| formula | symmetry | case | functional | remark | result | measured |
|---|---|---|---|---|---|---|
| Sr2GeO4 | Fddd | - | TASK | - | calculated direct band gap 6.022 eV | - |
| PtLaSbO6 | P312 | -1.6% (0001) biaxial strain | HSE12 | - | calculated direct band gap 4.936 eV | - |
| PtPdK4H4 | Cmmm | - | DFT-PBEsol | - | incompressibility 19 GPa | - |
| Pb5HgS6 | P-3m1 | - | WC | doubtful: it includes the strain energy of another functional's geometry | formation energy from the elements -0.47 eV/atom | - |
| ordered Mg0.25Hg0.75Se0.75Te0.25 | Pmm2 | - | DFT-PBEsol | without LO-TO splitting | maximum zone-center phonon frequency (no LO-TO splitting) 273 cm-1 | - |
| NbTaHfC3 | P3m1 | - | DFT-PBEsol | - | elastic constant C33 548.6 GPa; elastic constant C44 249.3 GPa; ħω_p (directional average) 5.768 eV; ωp (basal plane) 5.924 eV; c-axis Drude plasma frequency 5.444 eV; bulk resistivity × MFP, directional mean 11.03 10⁻¹⁶ Ω m² | - |
| AlCuPt2 | P4/mmm | - | DFT (LDA) | - | formation energy from the elements -0.71 eV/atom | - |
| kagome-staircase V2Ni3O8 | - | - | DD-r2SCANH | - | maximum site-projected spin moment 1.724 μB | ordered moment 2.4 μB (single crystal, for Ni, 0.1 K, single-crystal neutron diffraction) |
| Pt2Mo-type Ni2V | - | -0.8% (010) biaxial strain | DFT-r2SCAN | without LO-TO splitting | maximum zone-center phonon frequency (no LO-TO splitting) 283 cm-1 | - |
| CdHe2TiF6 | Fm-3m | - | SevenNet-l3i5 (machine-learned potential) | - | mean atomic volume 14.1 Å³/atom | - |
| Al3Pt4Ti | P4/mmm | - | HSEsol | - | mean atomic volume 14.5 Å³/atom | - |
| In4AlSb5 | I-4m2 | - | PET-OMAD-S (machine-learned potential) | - | incompressibility 43 GPa | - |
| SrO | P6_3/mmc | - | rigid-ion Morse (force field) | - | mean atomic volume 21.0 Å³/atom | SrO (Fm-3m): volume 17.01 Å³/atom (diffraction) |
| Na2SrBr4 | C2/m | - | PET-OMAD-S (machine-learned potential) | - | θD^el 132.9 K | - |
| FeGa2Te4 | P-42m | -2.4% uniaxial strain along [001] | DFT-r2SCAN | not the ground state | mean atomic volume 30.4 Å³/atom | - |
| Sc2GeTe | P6_3/mmc | +3.6% uniaxial deformation along [11-20], cell otherwise fixed | MACE-MPA-0 (machine-learned potential) | without LO-TO splitting | maximum zone-center phonon frequency (no LO-TO splitting) 239 cm-1 | - |
| HfYNO2 | I2_12_12_1 | - | DFT-PBEsol | - | electron effective mass m* 0.54 m_0 | - |
| rock-salt AlAs | Fm-3m | - | DFT-r2SCAN | - | calculated density 4.653 g cm⁻³; average nearest-neighbor distance ⟨dNN⟩ 2.630 angstrom; lattice parameter along the a axis 5.259 angstrom; shortest interatomic distance involving Al 2.630 angstrom | AlAs (phase not stated): density 3760 kg/m³ (4 K) |
| W5Ti4 | P-3m1 | - | PBEsol+DMFT | - | largest long-lived d-shell local moment in the paramagnetic state 0.151 μB; largest unscreened (instantaneous) d-shell local moment 1.600 μB; effective mass enhancement 1.074 | - |
| Al2InN3 | P3m1 | uniaxial strain ε = -1.5% along [0001] | PBEsol+D3(BJ) | - | mean atomic volume 11.9 Å³/atom | - |
| VMo | Cmmm | - | r2SCAN-L | - | mean atomic volume 14.6 Å³/atom | - |
| ordered YIn0.5Al0.5 | Amm2 | in the Y2InSn lattice | DFT-PBEsol | - | DOS near EF (about ±0.2 eV) 0.942 states/eV per atom; ħω_p (directional average) 3.106 eV; bulk resistivity × MFP, directional mean 17.22 10⁻¹⁶ Ω m² | - |
| TaK3SeTe3 | R3m | uniaxial strain ε = +2.4% along [1-100] | DFT-HSE06 | - | mean atomic volume 38.7 Å³/atom | - |
| CuHg2GaTe4 | I-4 | - | DFT (LDA) | - | calculated band gap 0.00 eV | - |
| Na2MnSnS4 | I-4 | on the lattice of Na2MnSnSe4 | DFT-r2SCAN | - | calculated band gap 2.00 eV | unstrained NaSn0.5Mn0.5S2 (alloy, trigonal, R-3m): band gap 0.7 eV |
| B2Al2PAs3 | Cm | - | DFT-HSE06 | - | calculated band gap 1.13 eV | - |
| Cs2V2Br5Cl | Amm2 | - | HISS | not the ground state; doubtful | harmonic mean of the directional hole effective masses 3.702 m_0 | - |
| ZrMoW2N2 | Amm2 | - | r2SCAN+SOC | - | DOS near EF (about ±0.2 eV) 0.560 states/eV per atom | - |
| TaNiSi | P-6m2 | - | DFT-PBEsol | - | formation energy from the elements -0.59 eV/atom | - |
| YScIn2N4 | P-42m | - | DFT-HSE06 | - | mean atomic volume 15.8 Å³/atom | - |
| α-BeO | - | - | AFQMC | - | cohesive energy 6.194 eV/atom | cohesive energy 1172 kJ/mol, or 6.073 eV per atom (heats of formation) |
| In2Au | P4/mmm | - | DFT-r2SCAN | - | calculated density 10.19 g cm⁻³; average nearest-neighbor distance ⟨dNN⟩ 2.887 angstrom; lattice parameter along the a axis 3.303 angstrom; unit-cell parameter c 6.372 angstrom; mean bond length between the Au site and its 12 nearest neighbours 3.047 angstrom | In2Au (Fm-3m): density 10.3 g/cm³ |